Simulation summary

## tetragonal Mg3SnSe4 [I-42m], Pb_{Sn} center, substitution level 1/5
DFT (r2SCAN) results
calculated widest DOS gap near the Fermi level EF: 1.398 eV
calculated E_gap (HOMO-LUMO): 1.398 eV

## cubic SnSO [P213]
HSE06+BSE results
median optical excitation energy: 4.142 eV

## tetragonal WIr5Al4 [P4/mmm], (101)-oriented surface, 11.4-Å-thick slab
optB88-vdW results
E_vac − EF: 4.31 eV

## MoSi7C8 [I-4m2], Sb substituting for Si (site 1 of 2), 1 in 14
SevenNet-0 (machine-learned potential) results
substitution energy: 3.39 eV

## FePt2Ni [I-4m2]
DFT (r2SCAN) results
formation enthalpy: -0.23 eV per atom

## tetragonal Sc5GeTe4 [I4/m], (100)-oriented surface, 9.1-Å-thick slab
optPBE-vdW results
density of electronic states g(E) within roughly 0.2 eV on either side of the Fermi level: 0.695 states/eV per atom

## Zr8Zn2CdInC4 [Imm2]
DFT (r2SCAN) results
average distance from Cd to its 12 nearest neighbors: 3.263 Å

## trigonal HfTi2C2N [P3m1], (11-20)-oriented surface, 9.3-Å-thick slab
PET-OMat-S (machine-learned potential) results
surface energy: 3.10 J/m^2

## trigonal MgLa3Al2 [P-3m1], Sr_{La} center (next to 4 Al and 4 Mg), substitution level 1/18
OFR2 results
density of electronic states g(E) within roughly 0.4 eV on either side of the Fermi level: 0.763 states/eV per atom

## orthorhombic Ir2Si [Pnma]
TASK results
density of electronic states g(E) within roughly 0.4 eV on either side of the Fermi level: 0.422 states/eV per atom

## VPtSe4, sheet
DFT (r2SCAN) results
remark: doubtful
E_vac − E_CBM: 4.80 eV

## tetragonal Hf5TiC6 [P4/mmm], V_{Hf}× center (site 3 of 3), 48-atom supercell, elemental reference states
PET-OMAD-S (machine-learned potential) results
defect formation energy: 9.46 eV

## half-Heusler HfPtPb, (110)-oriented surface, 9.1-Å-thick slab
DFT (r2SCAN) results
calculated E_gap: 0.00 eV

## rhombohedral Y4RuCu2Zn [R-3m], Cd_{Cu} center, substitution level 1/8
DFT (r2SCAN) results
unit cell dimension a: 4.938 Å
c-axis lattice parameter: 24.11 Å
average distance from the dopant site to its 14 nearest neighbors: 3.257 Å
volume change per atom: 1.425 %

## tetragonal FeIr2Pt [I-4m2], Ru_{Fe} center, substitution level 1/8
DFT (r2SCAN) results
density of electronic states g(E) within roughly 0.4 eV on either side of the Fermi level: 0.840 states/eV per atom
DOS spin polarization near EF: -7.47 %
total spin magnetic moment of the cell: 25.81 μB
maximum atom-resolved spin moment: 3.390 μB

## tetragonal Ti5Te4 [I4/m]
MACE-MPA-0 (machine-learned potential) results
atomic volume: 21.8 Å^3/atom
observed: volume = 21.65 Å³/atom (diffraction)